Computed values

Crystal & Symmetry & Case & observed & Functional & Remark & Highest-frequency Γ mode without LO–TO splitting [cm⁻¹] \\
\hline
InSbS$_{2}$ & No. 123 & - & - & MACE-MPA-0 (machine-learned potential) & without LO-TO splitting & 169 \\
Ba$_{3}$MgN$_{2}$O & No. 123 & - & - & DFT-PBEsol & without LO-TO splitting & 635 \\
Si7C & P-4m2 & -0.8% biaxial strain in the (110) plane & - & DFT-r2SCAN & without LO-TO splitting & 593 \\
bromine pentafluoride & No. 36 & - & - & PBEsol+D3(BJ) & without LO-TO splitting & 637 \\
CuNiSb (copper nickel antimonide) & No. 216 & - & - & DFT-PBEsol & without LO-TO splitting & 245 \\
Sb$_{3}$GaP$_{4}$ & No. 156 & lattice fixed to that of In$_{3}$GaP$_{4}$ & - & MACE-MPA-0 (machine-learned potential) & without LO-TO splitting & 296 \\
RbKZn$_{2}$P$_{2}$ (rubidium potassium zinc phosphide) & No. 164 & - & - & PET-OMat-S (machine-learned potential) & without LO-TO splitting & 301 \\
Na$_{2}$Cu$_{2}$ZrSe$_{4}$ (sodium copper zirconium selenide) & No. 12 & lattice fixed to that of Na$_{2}$Cu$_{2}$ZrS$_{4}$ & - & DFT-HSE06 & without LO-TO splitting & 251 \\
LaGe$_{5}$ (lanthanum germanide) & No. 71 & biaxial ε$_{∥}$ = +2.25%, (100) plane & - & DFT-PBEsol & without LO-TO splitting & 204 \\
WCl6 & R-3 & at 4 GPa & WCl6 (R-3) at ambient pressure: highest zone-centre phonon 409 cm⁻¹ (powder, 295 K, FT-Raman) & HSE06+D3 & without LO-TO splitting & 438 \\
epsilon-FeSi-type nickel monosilicide & - & biaxial ε$_{∥}$ = -1%, (001) plane & NiSi (Pnma): highest zone-centre phonon 398 cm⁻¹ (film, Raman scattering at room temperature) & DFT-r2SCAN & without LO-TO splitting & 395 \\
La-Ni-Zn compound La$_{2}$NiZn & No. 38 & under 4.5 GPa & - & DFT-HSE06 & without LO-TO splitting & 195 \\
Na2TlInBr4 & P2/m & +3% uniaxial strain along [100] & - & DFT-PBEsol & without LO-TO splitting & 148 \\
Sr$_{2}$MnO$_{3}$ (strontium manganese oxide) & No. 71 & - & - & SevenNet-0 (machine-learned potential) & without LO-TO splitting & 436 \\
Ti$_{2}$Pt$_{2}$Ni$_{2}$InAl & No. 115 & +0.5% [001] uniaxial strain & - & SevenNet-0 (machine-learned potential) & without LO-TO splitting & 285 \\
PtCoO$_{2}$ (platinum cobalt oxide) & No. 166 & +3% (10$\bar{1}$0) biaxial strain, out-of-plane dimension fixed & unstrained PtCoO2 (delafossite, R-3m): highest zone-centre phonon 728 cm⁻¹ (A1g, highest of Raman-active modes only, Raman scattering) & DFT-PBEsol & without LO-TO splitting & 627 \\
Sr2IrRuFe2Sn4 & C222 & - & - & DFT-PBEsol & without LO-TO splitting & 232 \\
SrCa$_{5}$O$_{6}$ (strontium calcium oxide) & No. 12 & biaxial ε$_{∥}$ = -0.5%, (001) plane & - & DFT-r2SCAN & without LO-TO splitting & 483 \\
rubidium cadmium chloride & No. 194 & biaxial ε$_{∥}$ = +0.75%, (10$\bar{1}$0) plane & - & DFT-r2SCAN & without LO-TO splitting & 259 \\
Ru$_{2}$Ge$_{3}$ (ruthenium germanide) & No. 116 & under 6 GPa & - & PET-MAD-S 1.6 (machine-learned potential) & without LO-TO splitting & 332 \\
hexagonal beryllium nitride & - & biaxial ε$_{∥}$ = +2.4%, (0001) plane & - & DFT-r2SCAN & without LO-TO splitting & 1139 \\
Pb$_{3}$Ge$_{5}$ (lead germanide) & No. 38 & +2.25% (010) biaxial strain, out-of-plane dimension fixed & - & DFT-r2SCAN & without LO-TO splitting & 220 \\
Mg2AsH & R-3m & - & - & vdW-DF & without LO-TO splitting & 1631 \\
Cs$_{2}$KRbAu$_{2}$P$_{2}$ & No. 6 & under 2 GPa & - & SevenNet-l3i5 (machine-learned potential) & without LO-TO splitting & 311 \\